When a sheet of 1T-HfSe2 (P-3m1) (3 layers) is calculated with HSE06@PBE, the valence band maximum below the vacuum level is 5.88 eV.
When Au2O3 (Fdd2) is calculated with HSE06@PBE, the calculated bandgap energy is 2.42 eV.
We ran r2SCAN+D3(BJ)-ATM on Se$_{S}$ (site 2 of 5) in a sheet of ordered Hf$_{0.4}$Zr$_{0.6}$S$_2$ (1 in every 20 substituted) (remark: doubtful: it includes the strain energy of another functional's geometry) and found that its substitution energy is 0.49 eV.
We ran PBE on a two-dimensional crystal of ordered Zr$_{0.5}$Ti$_{0.5}$Te$_{1.5}$Se$_{0.5}$ and found that its DOS within ~0.4 eV of E$_F$ is 0.365 states/eV per atom and its ΔE$_{mix}$ vs. isostructural 2D ZrTiSe$_4$ and 2D ZrTiTe$_4$ is 0.208 meV/atom.
When neutral Hf$_{V}$ in C15 HfV$_2$ (No. 227) (24 atoms per supercell) is calculated with r²SCAN, the mean radial displacement of the defect's first coordination shell (positive outward) is 0.186 Å and the largest atomic shift in the host crystal is 0.208 Å.
We ran PBE on fcc Ni and found that its cell parameter a is 3.520 Å. Measurements on it find a = 3.52 Å.
We ran LDA (VWN) on ordered Al$_{0.75}$Ga$_{0.25}$N (No. 215) (remark: doubtful: it includes the strain energy of another functional's geometry) and found that its energy of mixing ΔE$_{mix}$ (reference states: GaN and AlN, both in space group F$\bar{4}$3m) is 0.164 meV/atom.
When Ir$_{Co}$ in MnFe$_6$Co (No. 123) (1 in every 4 substituted) is calculated with r²SCAN, the DOS within ~0.4 eV of E$_F$ is 0.730 states/eV per atom, the DOS spin polarization near E$_F$ is -30.11 %, the total spin moment per cell is 81.17 μB and the maximum local spin moment is 2.961 μB.
When S substituting for Cl (2-fold site) in HfCl4 (P-1) (1 in 24) is calculated with PET-OMat-S+D3(BJ) (machine-learned potential), the substitution energy is 2.67 eV.
When Sn$_{P}$ (site 1 of 3) in ordered GaP$_{0.75}$As$_{0.25}$ (No. 160) (1 in every 12 substituted) is calculated with PBEsol, the cell parameter a is 3.904 Å, the lattice parameter c is 38.56 Å, the average bond length at the dopant site (4 nearest neighbors) is 2.549 Å and the change in cell volume per atom is 2.355 %.
We ran PET-MAD-S 1.6 (machine-learned potential) on a (0001)-oriented surface of rhombohedral Sb (11.0 Å thick) and found that its surface energy is 0.19 J m⁻².
We ran HSE06@PBE on a (010)-oriented surface of m-ZrO$_2$ (10.5 Å thick) and found that its calculated minimum direct band gap is 3.509 eV. Measurements on bulk ZrO2 (monoclinic, P21/c) find a smallest direct gap of 5.3 eV (electron energy loss spectroscopy).